compound; symmetry; case; functional; result; measured
SnGe₃; P3m1; uniaxially strained by +2.4% along [0001]; PBEsol; "strain-induced change in total energy 5.190 meV per atom; axial stress under uniaxial loading (tensile positive) 2.707 GPa"; -
monoclinic gadolinium(III) oxide; C2/m; biaxially strained by -3.6% in the (001) plane; PBEsol; "a-axis lattice constant 13.50 Å; b-axis length 3.415 Å; lattice parameter c 8.861 Å; ρ 8.933 g/cc; average distance from each atom to its closest neighbor 2.235 Å; distance from gadolinium to the closest atom in its first coordination shell 2.172 Å"; "Gd2O3 (monoclinic, C2/m): a = 14.07, b = 3.57, c = 8.75 Å (powder XRD, on the paper's own axes); unstrained Gd2O3 (monoclinic, C2/m): density = 8.298 g/cm³"